formula & space group & case & theory & calculated band gap [eV] & expt. \\
\hline
LiMgP & P4/nmm & - & GW (G₀W₀@LDA) & 2.48 & LiMgP (cubic MgAgAs type (C1b, half-Heusler), F-43m): band gap 2.3 eV (powder, 300 K, UV-Vis diffuse reflectance) \\
TaAsO$_5$ & No. 62 & +1.2% [100]/[001] shear strain & PW91 & 2.90 & - \\
Zn$_2$Mg$_5$O$_7$ & No. 12 & +3% [010] uniaxial strain & HSE06@PBE & 4.89 & - \\
MoWS$_3$Te & No. 156 & (0001) plane strained biaxially by -3% & DFT-LDA & 0.51 & - \\